Formula	Symmetry	System	Method	Remark	Result	experiment
ordered Ge₀.₅Si₃.₅C	No. 160	(0001) biaxial strain, ε_∥ = -3%, ε_⊥ = 0	DFT-PBEsol	-	lowest zone-center optical phonon frequency (negative if imaginary) 59.14 cm-1	-
Al2 As1 In4 Sb5	No. 156	biaxially strained by -2% in the (0001) plane	hybrid DFT (HSE06)	-	computed E_gap 0.32 eV	-
CsRbAl2S4	C2	-1% uniaxial strain along [010]	hybrid DFT (HSE06)	-	computed minimum direct band gap 4.467 eV	-
Al2 B6 N5 P3	No. 156	-	hybrid DFT (HSE06)	-	computed minimum direct band gap 1.902 eV	-
BaMgGa3	F222	-	optB88-vdW	-	computed E_gap 0.00 eV	-
Mg1 Mn2 P2	No. 164	-	HSEsol	doubtful	volume per atom 18.6 Å³ per atom	-
Mg3Hf3NiPd5	Cmm2	-	DFT-PBEsol	-	volume per atom 16.8 Å³ per atom	-
YTaC2	R-3m	-	PET-OMat-S (machine-learned potential)	-	modulus of rigidity (Hill average) 147.8 GPa; Hill-averaged Young's modulus 357.3 GPa; elastic constant C11 398.4 GPa; elastic constant C12 104.8 GPa; elastic constant C13 116.1 GPa; elastic constant C33 373.5 GPa	-
lanthanum fluoroselenide	No. 186	-	SCAN	-	volume per atom 24.5 Å³ per atom	-
Mg1 Se2	No. 58	-	DFT-PBEsol	-	lowest zone-center optical phonon frequency (negative if imaginary) 43.45 cm-1; κ_l,avg (300 K) 4.897 W m⁻¹ K⁻¹; orientation-averaged phonon thermal conductivity at room temperature for isotopically pure material 5.053 W m⁻¹ K⁻¹	-
Sc2GaAl3	R-3m	-	MACE-MPA-0 (machine-learned potential)	-	elastic constant C44 66.96 GPa; polycrystalline Poisson's ratio ν (Hill average) 0.224; v_L (polycrystal) 7.077 km/s; v_t (polycrystal) 4.223 km/s; θ_D from elastic constants 530.7 K	-
Ni1 Pd1 Pt8	No. 83	biaxially strained by +0.8% in the (001) plane	CHGNet 0.3.0 (machine-learned potential)	-	volume per atom 15.3 Å³ per atom	-
Au2 Ta1	No. 139	-	DFT (r2SCAN)	-	ρλ figure of merit for basal-plane transport 13.54 10⁻¹⁶ Ω m²; ρλ product along [001] 12.84 10⁻¹⁶ Ω m²	-
Cd1 Mg1 Te4 Zn2	No. 8	-	optPBE-vdW	-	electron effective mass 0.09 m0	-
half-Heusler ScPtSb	No. 216	biaxially strained by -2% in the (110) plane	TPSSh	-	computed E_gap 0.82 eV	-
Ag4 Cu1 Ru1 Sc4	No. 65	-	DFT-PBEsol	-	electronic DOS in a window of about ±0.4 eV centered on the Fermi energy 0.559 states/eV per atom; modulus of rigidity (Hill average) 38.53 GPa; Hill-averaged Young's modulus 103.8 GPa; frequency of the highest optical mode at Γ in the computed cell 260.3 cm-1; polycrystalline Poisson's ratio ν (Hill average) 0.347; v_L (polycrystal) 4.702 km/s	-
NiLi	Pm-3m	-	DFT-PBEsol	without LO-TO splitting	top zone-centre optical mode 452 cm-1	-
Ag1 Ga1 Pd2 Sr1	No. 119	-	DFT (r2SCAN)	-	room-temperature resistivity 28.7 micro-ohm cm	-
Br1 F3 Na2 Pd1	No. 38	-	OFR2	doubtful: the gap is so narrow that the bands may be inverted	electron effective mass 0.82 m0	-
NiMoO3	R-3	-2% biaxial strain in the (0001) plane	DFT-PBEsol	-	electronic DOS in a window of about ±0.2 eV centered on the Fermi energy 0.334 states/eV per atom; electron spin polarization in an energy window around E_F 38.50 %; maximum local spin moment 1.078 Bohr magnetons; energy difference ΔE with respect to the unstrained lattice 7.919 meV/atom; average in-plane stress (σ_xx + σ_yy)/2 (tensile > 0) -6.677 GPa	-
Ba1 Li2 O2	No. 164	-	MACE-MPA-0 (machine-learned potential)	-	lowest zone-center optical phonon frequency (negative if imaginary) 138.3 cm-1	-
Hg2SnSiAs4	I-4	+1% biaxial strain in the (001) plane	PET-MAD-S 1.6 (machine-learned potential)	-	volume per atom 26.5 Å³ per atom	-
CdSe	R3m	-	MN12-SX	-	computed E_gap 1.45 eV	CdSe (hexagonal, P63mc): band gap 1.8 eV
Hf2S2SeTe	P3m1	-	rVV10	-	lowest zone-center optical phonon frequency (negative if imaginary) 20.89 cm-1	-
Al1 Ba2 O6 Ru1	No. 225	-	HSE12	not the ground state	total magnetic moment per atom 0.30 μB per atom	-
Ta2W7	P-3m1	-	MACE-MPA-0 (machine-learned potential)	-	ΔE_f -0.08 eV/atom	-
Ba3 La4 S9	No. 146	-	SevenNet-l3i5 (machine-learned potential)	-	elastic constant C44 16.40 GPa; polycrystalline Poisson's ratio ν (Hill average) 0.353; v_L (polycrystal) 4.064 km/s; v_t (polycrystal) 1.939 km/s; θ_D from elastic constants 203.4 K	-
AlB2-type hafnium diboride	-	uniaxial [112̄0] strain of +1.5%	DFT (r2SCAN)	-	length of lattice vector a 3.146 Å; c 3.467 Å; ρ 11.09 g cm⁻³; average nearest-neighbor distance 2.040 Å; shortest B–neighbor distance in the first coordination shell 1.807 Å; longest B–neighbour distance in the first coordination sphere 1.832 Å	unstrained HfB2 (ZrB2 type, hexagonal, P6/mmm): a = 3.141, c = 3.47 Å (X-ray diffraction); unstrained HfB2 (hexagonal, P6/mmm): density 11.2 g/cm³ (theoretical density)
Ge1 Si2	No. 164	biaxially strained by -3% in the (0001) plane	GFN1-xTB (tight binding)	doubtful: the gap is so narrow that the bands may be crossed or inverted	computed E_gap 0.06 eV	-
hexagonal Pd2Ge	P-62m	-	SOGGA11	-	volume per atom 15.6 Å³ per atom	-
hexagonal gallium monosulfide	-	-	PBEsol+D3	-	volume per atom 20.9 Å³ per atom	volume 21.57 Å³/atom (diffraction)
Al2 As1 Ga1 In1 Sb3	No. 8	-	DFT-PBEsol	-	ΔE_f -0.02 eV/atom	-